Crystal & Space group & Case & Functional & Cell volume per atom [Å³ per atom] & experimental value \\
\hline
BiPb11 & Pmm2 & -0.8% uniaxial strain along [001] & PBEsol & 29.7 & - \\
tsumoite (BiTe) & - & -3% biaxial strain in the (0001) plane & GFN1-xTB (tight binding) & 30.4 & unstrained BiTe (P-3m1): volume = 33.89 Å³/atom (diffraction) \\
As2FeAlO6 & R3m & - & PBEsol & 12.1 & - \\
ZnIn2P2Cl2 & R3m & - & rVV10 & 26.5 & - \\
GaAl2P2As & Imm2 & - & PBEsol & 21.1 & - \\
Si3GeN4SeO & P1 & +0.75% biaxial strain in the (100) plane & r2SCAN & 13.2 & - \\
AlGa2P3 & P3m1 & - & LDA & 19.7 & - \\
VSSe & P-3m1 & - & PBE+D3(BJ) & 17.9 & - \\
Mo3TiN4 & P-6m2 & +0.8% uniaxial strain along [11-20] & PBEsol & 9.8 & - \\
ordered Sc0.5Al0.5N & P4/mmm & - & MACE-MPA-0 (machine-learned potential) & 10.2 & - \\
RbSbF6 & R-3 & +2.4% biaxial strain in the (10-10) plane & PBEsol & 17.1 & - \\
Ni2Th & P6/mmm & - & r2SCAN & 18.1 & volume = 17.50 Å³/atom (diffraction) \\
PbGe3O8 & Cmmm & - & MACE-MPA-0 (machine-learned potential) & 10.9 & - \\
Se & P3_121 & - & CHGNet 0.3.0+D3(BJ) (machine-learned potential) & 26.8 & volume = 27.26 Å³/atom (diffraction) \\
Ba2Cu2CrO5 & Immm & - & PBE+U & 14.5 & - \\
Pb2SiSe4 & P2_1/c & +2% uniaxial strain along [001] & r2SCAN & 30.0 & unstrained Pb2SiSe4 (P21/c): volume = 27.97 Å³/atom (diffraction) \\
YCa & Pm-3m & -1% uniaxial strain along [110] & vdW-DF-cx & 34.0 & - \\
CuMgO2 & Cm & - & rev-vdW-DF2 & 11.1 & - \\
AuO2 & Cmcm & - & PBE+D3(BJ) & 13.6 & - \\
hcp Re & - & - & PBEsol & 14.6 & volume = 14.71 Å³/atom (diffraction) \\
cubic Laves phase Ir2Zr & - & - & PBEsol & 16.5 & volume = 16.61 Å³/atom (diffraction) \\
Mo3TaCN & Cm & +1.5% biaxial strain in the (001) plane & PBEsol & 12.5 & - \\
ordered GaTe0.5Se0.5 & P-6m2 & +2.4% biaxial strain in the (0001) plane & PBE+D3(BJ) & 28.0 & - \\
GaAlSb2 & P-4m2 & - & PBE & 30.3 & - \\